First-principles data

Compound & Space group & System & Functional & Remark & Result & experiment \\
\hline
Pt$_2$S$_2$Se$_4$Ta & P3m1 & - & HSE06 & - & DOS near E$_F$ (about ±0.2 eV) 0.188 states/eV per atom & - \\
C$_{12}$H$_{16}$CdN$_2$S$_8$ & C2/m & +1.6% biaxial strain in the (010) plane & HSE06+D3(BJ) & - & computed smallest direct gap 2.395 eV & - \\
Ir$_3$Pd & Pmmn & on the lattice of Co3Pd & HSE06 & - & DOS near E$_F$ (about ±0.2 eV) 1.064 states/eV per atom & - \\
P$_4$V & C2/c & +1% biaxial strain in the (100) plane & r2SCAN & - & mean atomic volume 15.9 Å3/atom & - \\
LiSeAsS & Cm & - & SCAN & - & computed band gap E$_g$ 0.73 eV & - \\
wolframite-type O$_4$ScTa & - & - & r2SCAN & - & mass density 6.842 g/cm3; mean nearest-neighbour distance 1.957 angstrom; cell parameter a 4.816 angstrom; unit-cell parameter b 5.703 angstrom; c-axis lattice parameter 5.125 angstrom; angle β between the conventional lattice vectors a and c 91.43 ° & - \\
C18H19Cl2FeN6O3S2 & Cc & - & RS-DDH & - & computed band gap E$_g$ 2.46 eV & - \\
In$_2$Te$_3$ & P3m1 & - & HSE06+D3(BJ) & doubtful: it includes the strain energy of another functional's geometry & ΔE (vs. F$\bar{4}$3m phase) 229.5 meV/atom & - \\
B$_2$FeMo$_2$ & P4/mbm & +1.6% biaxial strain in the (110) plane & PBEsol & - & mean atomic volume 10.4 Å3/atom & unstrained B2FeMo2 (P4/mbm): volume 10.60 Å³/atom (diffraction) \\
AuIn$_4$Ni$_2$ & R$\bar{3}$m & - & r2SCAN & - & E$_f$ -0.17 eV/atom & - \\
CdGeRb$_2$Se$_4$ & C2 & - & PBEsol & - & computed band gap E$_g$ 0.84 eV & - \\
Mn2Pd3Al & P4mm & spins alternating (101) planes & PBEsol & - & mass density 8.959 g/cm3; mean nearest-neighbour distance 2.602 angstrom & - \\
Pb$_9$Si$_2$Sn & P$\bar{4}$m2 & - & r2SCAN & - & DOS near E$_F$ (about ±0.4 eV) 0.234 states/eV per atom & - \\
Hf2InC MAX phase & P63/mmc & -1% uniaxial strain along [1-100] & r2SCAN & - & DOS near E$_F$ (about ±0.2 eV) 0.235 states/eV per atom; E$_{strain}$ 1.508 meV/atom; uniaxial stress (tension positive) -2.743 GPa & - \\
NbSe$_7$Sn$_3$Te & P3m1 & - & LDA & doubtful: it includes the strain energy of another functional's geometry & E$_f$ -0.24 eV/atom & - \\
HgLi$_2$Se$_3$SiTe & P1 & P1 order with 50% unlike pairs & PBEsol & - & mean atomic volume 25.2 Å3/atom & - \\